Computed values

crystal  space group  case  functional  remark  result  experimental value
Ge$_{2}$Si$_{3}$  No. 12  (001)-oriented surface, 16.0-Å-thick slab passivated with hydrogen  PBE0@PBE  -  calculated band gap 2.16 eV  -
FeTi  -  thin (110)-oriented layer, t ≈ 8 Å, outermost Fe atoms replaced with Co  r2SCAN  -  vacuum work function 4.47 eV  -
sulvanite-type TaCu$_{3}$Se$_{4}$  No. 215  neutral vacant Ta site (Va$_{\mathrm{Ta}}$), 32-atom supercell, referenced to the pure elements  r2SCAN  -  E$_{f}$ 5.43 eV  -
VNbO$_{5}$  No. 10  -  PBE+U  -  calculated band gap 1.42 eV  -
Sn$_{4}$SeS$_{7}$  No. 156  2D sheet, 1-layer  PBE+D3  doubtful  ionization potential 6.62 eV  -
CdBaPF  No. 129  (100)-oriented surface, t$_{film}$ = 8.7 Å  r2SCAN  -  surface energy γ 0.72 J/m^2  -
Al$_{2}$GaAs$_{3}$  No. 156  neutral vacant Al site (Va$_{\mathrm{Al}}$) (site 1 of 2), +1% equibiaxial strain in (0001) ∥ cubic {111}, supercell size: 54 atoms  PBEsol  -  average outward relaxation of the first-neighbor shell around the defect -0.191 angstrom; maximum host-atom displacement 0.343 angstrom  -
TaVC  P3m1  (11-20) surface, 6.0 Å film  PBE  -  vacuum work function 3.55 eV  -
ZnCdSeS  No. 24  -  PBE0@PBE  -  calculated band gap 2.63 eV  Cd0.5Zn0.5S0.5Se0.5 (wurtzite, P63mc): band gap = 2.43 eV (film, 300 K, optical transmission)
ThNa$_{2}$F$_{6}$  No. 189  neutral Th-on-Na antisite (Th$_{\mathrm{Na}}$), 27-atom supercell, referenced to the pure elements  PBEsol  -  E$_{f}$ 4.05 eV  -
TiS  P63/mmc  (10-10) surface, 5.6 Å film  PBEsol  -  average distance from each atom to its closest neighbor 2.391 angstrom; vertical distance between the film's topmost and bottommost nuclei 4.688 angstrom; shortest interatomic distance 2.373 angstrom  -
Ni$_{2}$Co$_{2}$Fe  No. 139  (110)-oriented surface, t$_{film}$ = 3.5 Å  PBE  -  vacuum work function 4.66 eV  -